DFT results

Calculations on the In_Cd defect (site 2 of 4) in ordered CdSe0.25Te0.75 in Pm (1/16 substitution) with r2SCAN meta-GGA yield a unit-cell parameter a of 7.466 angstrom, a lattice constant b of 4.599 angstrom, a c of 7.912 angstrom, a mean distance between the dopant and its 4 nearest neighbours of 2.868 angstrom and an atomic volume change ΔΩ/Ω0 of 1.099 %.
As measured, SiO2 (P3121) has a = 4.98, c = 5.46 Å (diffraction). With DFT (PBEsol), we obtain for quartz (silica) in P3_121 a unit-cell parameter a of 4.959 angstrom and a c of 5.454 angstrom.
With DFT (PBE), we obtain for the Ga_Zn defect in ZnCd2S3 in P3m1 (1/4 substitution) a unit-cell parameter a of 4.098 angstrom, a c of 10.04 angstrom, a mean distance between the dopant and its 4 nearest neighbours of 2.490 angstrom and an atomic volume change ΔΩ/Ω0 of 1.792 %.
Calculations on ordered Sn0.25Ge0.25Si0.5O2 in Pm with r2SCAN meta-GGA yield a unit-cell parameter a of 4.355 angstrom, a lattice constant b of 2.863 angstrom and a c of 8.863 angstrom.